First-principles data

Crystal; Space group; System; measured; Theory; Remark; Result
HfSc3N4; Cmmm; -3% uniaxial strain along [001]; -; HSE06; -; computed band gap 0.00 eV
Sn5STe4; Imm2; at 8 GPa; -; HSE12s; -; computed band gap 0.00 eV
SrBaSeTe; R3m; -; -; PET-MAD-S 1.6 (machine-learned potential); -; bulk modulus 37 GPa
ScCs3Br6; Fm-3m; -; -; r2SCAN; -; energy of formation -2.13 eV per atom
K2SI3Br3; Fmm2; -; -; SCAN; -; computed band gap 0.69 eV
Al6Cu3Rh; P3m1; -; -; HSE06; -; energy of formation -0.47 eV per atom
Bi2GeO5; Cmc2_1; -; volume = 14.46 Å³/atom (diffraction); PET-OMAD-S (machine-learned potential); -; volume 14.4 Å³ per atom
TaMnSr2O6; Fm-3m; -; -; r2SCAN; doubtful: the cell is unstable against strain in DFT; "elastic constant C11 96.92 GPa; elastic constant C12 211.3 GPa; elastic constant C44 98.17 GPa"
C14H12N2S4; P-1; at 2 GPa; -; M06; -; computed smallest direct gap 2.298 eV
AlPt2Ti; P4/mmm; -3% biaxial strain in the (001) plane, other dimensions held; -; PBEsol; -; lowest optical phonon at the zone centre (negative if imaginary) 89.44 cm⁻¹
LaCoSiP; P4/nmm; -; -; r2SCAN; -; "transverse speed of sound in a polycrystal 3.105 km/s; elastic Debye temperature 385.4 K"
GaAsS4; I-4; -; -; r2SCAN; -; bulk modulus 23 GPa
Pu4As3P; Pm-3m; -; -; HSE06; doubtful: the cells may be in different spin or electronic states, so their differences needn't come from the stated change; "density of states within about 0.2 eV of the Fermi level 0.876 states/eV per atom; spin polarisation near the Fermi level 95.18 %; largest spin moment on one atom 4.834 μB"
Zn3Be3S4Te2; P3m1; -1.5% biaxial strain in the (0001) plane; -; r2SCANh; -; computed band gap 2.40 eV
Pb2SrTe3; P-3m1; -; -; SCAN; -; volume 35.7 Å³ per atom
InCu4Zn; F-43m; -; -; PET-OMat-S (machine-learned potential); -; "longitudinal speed of sound in a polycrystal 4.243 km/s; transverse speed of sound in a polycrystal 2.093 km/s; elastic Debye temperature 289.0 K"